First-principles data

| Compound | Space group | Theory | Single-crystal elastic constant C33 [GPa] | Single-crystal elastic constant C44 [GPa] | Single-crystal elastic constant C66 [GPa] | experimental value |
|---|---|---|---|---|---|---|
| Cu | Fm-3m | PBE | 177 | 79.1 | 79.1 | C44 = 75 GPa (from elastic measurements), C66 = 75.2 GPa (single crystal) |
| wurtzite AlN | P63mc | HSE06+D3 | 383 | 125 | 133 | C33 = 395 GPa (hexagonal, single crystal, 298 K), C44 = 124.6 GPa (single crystal, 300 K), C66 = 135 GPa (wurtzite, 300 K, obtained as (C11-C12)/2) |